Benchmark for C6H6AgLiN4 (P21/c)

Volume
- calculated, r2SCAN+rVV10: 12.3 Å³/atom
- experiment: 14.04 Å³/atom (200 K, diffraction)